Simulation summary

We ran CHGNet 0.3.0 (machine-learned potential) on tetragonal barium titanate and found that its volume is 13.4 Å³ per atom. Experimentally, it has a volume of 12.81 Å³/atom (298 K, diffraction). When CoNi4Si10 [R-3m, #166] (-0.75% uniaxial strain along [0001]) is calculated with SevenNet-0 (machine-learned potential), the volume is 13.3 Å³ per atom. We ran DFT (LDA) on rock-salt gallium nitride [Fm-3m, #225] and found that its volume is 9.3 Å³ per atom. In the lab, GaN (P63mc) shows a volume of 11.52 Å³/atom (diffraction). We ran SevenNet-l3i5 (machine-learned potential) on MgSeO4 [Cmcm] and found that its volume is 12.8 Å³ per atom. When Nb3WMo3 [R3m, #160] is calculated with DFT-PBEsol, the volume is 16.7 Å³ per atom. We ran PET-OMat-S (machine-learned potential) on ordered GaAs0.6Sb0.4 [R3m, #160] (+3.6% biaxial strain in the (11-20) plane) and found that its volume is 27.7 Å³ per atom. When Ti3CN2 [Cmcm, #63] is calculated with PET-OMat-S (machine-learned potential), the volume is 9.8 Å³ per atom. We ran PET-OMat-S (machine-learned potential) on L10 PtZn [P4/mmm] (-1% biaxial strain in the (001) plane) and found that its volume is 14.5 Å³ per atom. In experiments on unstrained PtZn (P4/mmm), the volume is 14.40 Å³/atom (diffraction). We ran DFT (LDA) on Pb7Bi4Se13 [C2/m, #12] (+1% uniaxial strain along [100]) and found that its volume is 27.7 Å³ per atom. In the lab, unstrained Pb7Bi4Se13 (C2/m) shows a volume of 28.80 Å³/atom (300 K, diffraction). We ran DFT-PBEsol on Hf3WO8 [P-4m2, #115] and found that its volume is 10.5 Å³ per atom. When In5Sc3N8 [P-42m] is calculated with SevenNet-l3i5 (machine-learned potential), the volume is 15.5 Å³ per atom. When AlInB2Sb4 [P-4m2, #115] (+2% biaxial strain in the (110) plane) is calculated with PET-OMat-S (machine-learned potential), the volume is 25.7 Å³ per atom. When Ti3TaNb4Ru8 [P4mm, #99] (at 16 GPa) is calculated with DFT-PBE, the volume is 14.5 Å³ per atom. When B2NAs [P-4m2] is calculated with GFN1-xTB (tight binding), the volume is 9.6 Å³ per atom. We ran DFT-PBEsol on EuIn2SiGe [I4mm, #107] and found that its volume is 23.3 Å³ per atom. We ran DFT-PBEsol on ordered Ge0.125Si0.875 [Pm, #6] and found that its volume is 20.4 Å³ per atom. When WTiS3Se [P3m1, #156] (at 4.5 GPa) is calculated with GFN1-xTB (tight binding), the volume is 16.0 Å³ per atom. When ordered CdSe0.5Te0.5 [Cm, #8] (-2% biaxial strain in the (001) plane) is calculated with bond-order (force field), the volume is 29.9 Å³ per atom. We ran optB88-vdW on ordered Si0.5Sn0.5 [P63mc, #186] (-0.5% biaxial strain in the (0001) plane) and found that its volume is 28.3 Å³ per atom. When BST50 [Pm, #6] (+0.8% biaxial strain in the (100) plane) is calculated with MACE-MPA-0 (machine-learned potential), the volume is 13.0 Å³ per atom. We ran DFT-PBE on TiTaSi4 [Amm2, #38] and found that its volume is 14.7 Å³ per atom. When YScO3 [P63/mmc] is calculated with DFT (LDA), the volume is 12.8 Å³ per atom. When LaB2 [P6/mmm] is calculated with DFT-PBE, the volume is 13.9 Å³ per atom. When FePdAs2Se2 [P21, #4] is calculated with DFT-PBEsol, the volume is 16.7 Å³ per atom.